DFT results

When orthorhombic Hf1 O8 Zr3 (#21) is calculated with HSE06, the calculated band-gap energy is 5.61 eV. When trigonal Hg2 S1 Se1 (#156) (+1.5% uniaxial strain along [0001]) is calculated with HSEsol, the calculated band-gap energy is 0.00 eV. When InGaAlN3 (Imm2) is calculated with HSE06@PBE, the calculated band-gap energy is 2.33 eV. When paraguanajuatite (dibismuth triselenide) (-0.8% biaxial strain in the (0001) plane) is calculated with PBEsol+D3(BJ), the calculated band-gap energy is 0.00 eV. As measured, unstrained Bi2Se3 (rhombohedral, R-3m) has a band gap of 0.3 eV (single crystal). When a nanosheet of As1 S1 Sb1 Te2 is calculated with HSE06, the calculated band-gap energy is 1.30 eV. When monoclinic Si5 Sn3 (#6) is calculated with r2SCAN, the calculated band-gap energy is 0.27 eV. When Ga2TeSe (P-6m2) (-2.4% biaxial strain in the (0001) plane) is calculated with HSE06, the calculated band-gap energy is 1.36 eV. Measurements on GaTe0.5Se0.5 (alloy, monoclinic, C2/m) find a band gap of 1.8 eV (nanostructure, photoluminescence). We ran HSE06@PBE on β-trisilicon tetranitride (#176) (at 1.5 GPa) and found that its calculated band-gap energy is 5.73 eV. In the lab, Si3N4 (amorphous) at ambient pressure shows a band gap of 5.0 eV (298 K).